AlCl₃ (aluminum chloride) (space group P6₃/mmc, hexagonal) | r2SCAN+rVV10 | net spin moment: 0.00 Bohr magnetons per atom
PdSn2 (space group Fm-3m) | r²SCAN | volume: 22.7 Å³/atom [measured: PdSn2 (I41/acd): volume = 21.37 Å³/atom (diffraction)]
BaCu₂Sn₂ (space group C2/m, monoclinic) | r2SCAN, for the best-conducting or the mean polarisation | lowest plasmon energy for the most conductive or the average polarisation: 11.71 eV
Be₂Os(CN)₆ (space group P3̄m1, trigonal) | r2SCAN+rVV10 | calculated VBM–CBM gap: 3.71 eV
LiAg3O2 (space group Ibam) | HSE06 | calculated lowest direct bandgap: 1.86 eV | ρ_calc: 7.03 g cm⁻³ | signed distance to the hull of all other phases (positive above): 7 meV atom⁻¹ [measured: density = 7.04 g/cm³]
SnS (space group P21/m) | r2SCAN+rVV10 | net spin moment: 0.00 Bohr magnetons per atom
Cs₂AuF (space group Pmmm, orthorhombic) | G0W0 with spin-orbit coupling | calculated VBM–CBM gap: 3.33 eV
Na₂BaPt (space group Cmcm, orthorhombic) | r2SCAN, for the best-conducting or the mean polarisation | lowest plasmon energy for the most conductive or the average polarisation: 6.45 eV
Ta₂WH₂ (space group I4/mmm, tetragonal) | r²SCAN | volume: 11.5 Å³/atom
NaNbSe2 (space group P63/mmc) | r2SCAN+rVV10 | ρ_calc: 5.65 g cm⁻³ | signed distance to the hull of all other phases (positive above): 12 meV atom⁻¹ | cohesion energy: 4.52 eV atom⁻¹
PbCl2-type BaBrCl (space group Pnma) | r2SCAN+rVV10 | εs: 8.3
KAsH2 (space group P21/m) | G₀W₀@r2SCAN (with r2SCAN's spin-orbit coupling added) | calculated lowest direct energy gap at the G0W0 level including spin–orbit interaction: 4.08 eV | calculated Eg,dir − Eg (G0W0+SOC): 0.00 eV